Q: What does r2SCAN give for a Li dopant on a Ni site (next to 2 Co, 2 Mn, 6 Ni and 2 Pd) in tetragonal MnCoPd₃Ni₃ in P4mm, no. 99 (on 1 of 12 sublattice sites) (remark: doubtful)?
A: The electronic density of states near the Fermi level (within about 0.4 eV) is 0.702 states/eV per atom.

Q: What does HSE06 give for orthorhombic Sr₃Ti₂RuO₉ in Cmmm, no. 65?
A: The electronic density of states near the Fermi level (within about 0.4 eV) is 0.053 states/eV per atom, the near-EF spin polarization is -99.99 % and the max. atomic spin moment ms is 1.275 μ_B.

Task: estimate the PBEsol result for a N dopant on an O site (3-fold site) in orthorhombic Rb₂H₂SeO₂Cl₄ in Cmc2₁, no. 36 (on 1 of 8 sublattice sites).
Answer: total spin moment per cell 0.993 μ_B

Task: estimate the WC result for monoclinic LaYBiSc₃O₉ in Cm, no. 8 (remark: doubtful: it includes the strain energy of another functional's geometry).
Answer: formation energy -3.10 eV atom⁻¹

Q: What does WC give for a (110)-oriented film of BaPdS₂ (thickness ~11 Å, Ca replacing the outermost Ba atoms)?
A: The calculated Eg (direct) is 0.642 eV.

Q: What does r2SCAN give for monoclinic Sn₂GeSe₆ in C2/m, no. 12 (remark: doubtful: it includes the strain energy of another functional's geometry)?
A: The formation energy is -0.33 eV atom⁻¹.

Q: What does LDA give for monoclinic SrCaU₂O₈ in P2/m, no. 10 (remark: doubtful)?
A: The reciprocal of the direction-averaged inverse hole effective mass is 2.097 m_e.

Q: What does PET-OMat-S (machine-learned potential) give for Zr substituting for U in UFeC2 in P4/nmm (1 in 8)?
A: The substitution energy E_sub is -0.67 eV.

Task: estimate the MS-B86bl result for a Cr dopant on a Rh site in hexagonal WRh₃ in P6₃/mmc, no. 194 (on 1 of 18 sublattice sites).
Answer: electronic density of states near the Fermi level (within about 0.4 eV) 0.633 states/eV per atom

Task: estimate the rev-vdW-DF2 result for BiSb5Se9 in Cm.
Answer: formation energy referenced to the R3̄m phases of Bi₂Se₃ and Sb₂Se₃ 0.461 meV/atom

Q: What does HISS give for a (110) film of PdAuIn2 (about 12 Å thick) (remark: doubtful)?
A: The electronic density of states near the Fermi level (within about 0.2 eV) is 0.241 states/eV per atom.

Q: What does r2SCAN give for an Ag dopant on a Ti site in D022 TiAl₃ (on 1 of 16 sublattice sites)?
A: The cell length a is 3.837 Å, the cell length c is 8.522 Å, the average distance from the dopant site to its 12 nearest neighbors is 2.864 Å and the ΔV/V (per-atom volumes) is 0.246 %.

Task: estimate the PBEsol result for an In dopant on a Zn site in hexagonal SrZn₂ in P6/mmm, no. 191 (on 1 of 24 sublattice sites).
Answer: electronic density of states near the Fermi level (within about 0.4 eV) 0.692 states/eV per atom

Q: What does PBEsol give for a Cu dopant on a Pd site (next to 6 Co, 2 Ni and 4 Pd) in orthorhombic Co₇Pd₃Ni₂ in Amm2, no. 38 (on 1 of 9 sublattice sites)?
A: The cell length a is 8.156 Å, the b is 2.561 Å, the cell length c is 13.20 Å, the average distance from the dopant site to its 12 nearest neighbors is 2.574 Å and the ΔV/V (per-atom volumes) is -0.866 %.

Q: What does r2SCAN give for a Bi dopant on a Si site in tetragonal Ta₂Si in I4/mcm, no. 140 (on 1 of 8 sublattice sites)?
A: The cell length a is 6.220 Å, the cell length c is 5.142 Å, the average distance from the dopant site to its 10 nearest neighbors is 2.765 Å and the ΔV/V (per-atom volumes) is 3.550 %.

Task: estimate the MS0 result for tetragonal Rh₂WO₆ in P4₂/mnm, no. 136.
Answer: electronic density of states near the Fermi level (within about 0.4 eV) 0.155 states/eV per atom

Task: estimate the HSE06 result for monoclinic CoPt₂Si₃ in P2₁/m, no. 11 (remark: doubtful: it includes the strain energy of another functional's geometry).
Answer: formation energy -0.56 eV atom⁻¹

Task: estimate the r2SCAN result for a Si dopant on a Ga site (site 1 of 5) in trigonal Ga₅Al₃P₃As₅ in P3m1, no. 156 (on 1 of 15 sublattice sites).
Answer: substitution energy E_sub 1.74 eV

Q: What does HSE12s give for a (112̄0) slab of hexagonal LaPdSi in P6₃/mmc, no. 194 (4.2 Å thick)?
A: The electronic density of states near the Fermi level (within about 0.2 eV) is 0.815 states/eV per atom.

Task: estimate the HSE06 result for the (010) surface of AgInHfS3 in Cmcm (22.5 Å film).
Answer: ionization energy 5.02 eV

Task: estimate the r2SCAN result for a (010) slab of monoclinic Sr₂FeTaO₆ in P2₁/c, no. 14 (5.6 Å thick) (remark: not the ground state).
Answer: calculated band gap 1.29 eV
In experiments on Sr2FeTaO6 (alloy, Pnma), the band gap is 2.08 eV (nanostructure, diffuse reflectance).

Q: What does r2SCAN+rVV10+SOC give for Pb substituting for Sb (next to 6 Te) in GeSb4STe6 in P-3m1 (1 in 12) (remark: doubtful: it includes the strain energy of another functional's geometry)?
A: The substitution energy E_sub is -0.31 eV.

Task: estimate the r2SCAN result for a (101̄0) slab of hexagonal Sc₃FeIn₃Ge₂ in P6̄2m, no. 189 (18.3 Å thick) (remark: doubtful: it includes the strain energy of another functional's geometry).
Answer: surface energy γ 1.12 J/m²

Task: estimate the RS-DDH result for a Ce dopant on a Th site in orthorhombic CaThBr₆ in Pmma, no. 51 (25% Ce-doped).
Answer: calculated largest eigenvalue gap in the neighborhood of the Fermi level 1.820 eV and calculated energy gap between occupied and unoccupied states 1.820 eV